Calculated properties

compound; symmetry; system; experiment; method; remark; result
Mn3Co3Sn2; P-4m2; -2.4% biaxial strain in the (001) plane, other dimensions held; -; DFT (PBE); -; "N(E) within ~0.2 eV of E_F 1.100 states/eV per atom; spin polarization near the Fermi level -43.13 %; maximum spin magnetic moment on a single atom 2.999 μ_B"
VCuBr2F; P2/m; at 10 GPa; -; r2SCAN meta-GGA; -; volume 17.6 Å³/atom
ordered NaBeAs0.5Sb0.5; P-6m2; -; -; PBE+D3(BJ); -; volume 20.0 Å³/atom
CoPd2Si6; Immm; -; -; MACE-MPA-0 (machine-learned potential); -; lowest optical phonon frequency at Γ (imaginary shown as negative) 72.48 cm^-1
LaIrSi3; I4mm; -3% biaxial strain in the (001) plane; -; r2SCAN+SOC; -; "N(E) within ~0.2 eV of E_F 0.271 states/eV per atom; energy relative to the unstrained structure 25.52 meV atom⁻¹; direction-averaged in-plane stress σ_ip (positive for tension) -7.852 GPa"
KTaO3; Pm-3m; -1.5% uniaxial strain along [110]; -; MACE-MPA-0+D3(BJ) (machine-learned potential); -; "energy relative to the unstrained structure 2.371 meV atom⁻¹; uniaxial stress σ (positive in tension) -3.923 GPa"
Sr2NbTiO6; P4/mmm; -0.8% uniaxial strain along [001]; -; DFT (PBE); -; computed electronic band gap 0.00 eV
rhombohedral graphite (C); R-3m; started as C2/m; -; DFT (PBE); doubtful: it includes the strain energy of another functional's geometry; energy difference ΔE with respect to the P63/mmc phase -0.18 meV atom⁻¹
HfSnS2Se2; P3m1; -; -; PBE0@PBE; -; computed electronic band gap 2.03 eV
ordered In0.2Al0.8; I4/mmm; -; -; r2SCAN meta-GGA; -; N(E) within ~0.2 eV of E_F 0.400 states/eV per atom
hafnium(IV) selenide; P2_1/c; -; HfSe2 (P-3m1): band gap = 1.1 eV; PBE0@PBE; -; computed electronic band gap 2.03 eV
MgZn2O3; Cm; -; MgZn2O3 (alloy, P63mc): band gap = 3.99 eV (film, optical transmission); HSE06@PBE; -; computed E_g (direct) 3.436 eV
Na6ZnSn2; C2/m; -2.4% biaxial strain in the (010) plane; -; SCAN; -; computed electronic band gap 0.00 eV
Ta2WPtSi4; Pm; -; -; DFT (PBE); -; volume 15.2 Å³/atom
WGe2SiO8; Cmm2; -; -; DFT-LDA; without LO-TO splitting; highest Γ-point phonon frequency 843 cm^-1
ordered In0.5Al0.5P; P-4m2; +1% uniaxial strain along [001]; -; GFN1-xTB (tight binding); -; volume 23.8 Å³/atom
NiAl7; Cmmm; -; -; WC; doubtful: the k-mesh, or the interpolation on it, may be too coarse; N(E) within ~0.2 eV of E_F 0.387 states/eV per atom
LaCo2Si; R-3m; -; -; DFT (PBEsol); -; "N(E) within ~0.2 eV of E_F 0.849 states/eV per atom; average electron speed at the Fermi level 2.587 10⁵ m/s"
Mn2CoF9; P-3m1; -; -; PBE+U; -; volume 14.6 Å³/atom
CoNiIn; P3m1; -; -; DFT (PBE); -; volume 14.1 Å³/atom
ordered W0.5Mo0.5Te2; Pmmn; -; -; DFT (PBE); doubtful: the k-points may have missed a band edge, or a crossing of bands; CBM effective mass 0.55 m_e
Li2Sr2Mg2O5; P-3m1; -; -; DFT (PBE); -; volume 12.1 Å³/atom
ordered AlSb0.5As0.5; Ima2; -; -; HSE06 hybrid DFT; doubtful: it includes the strain energy of another functional's geometry; ΔE vs. P-4m2 order 3.379 meV atom⁻¹
FeCoO4; -; two-dimensional crystal, +1% biaxial strain in its plane; -; RPBE; -; computed electronic band gap 0.00 eV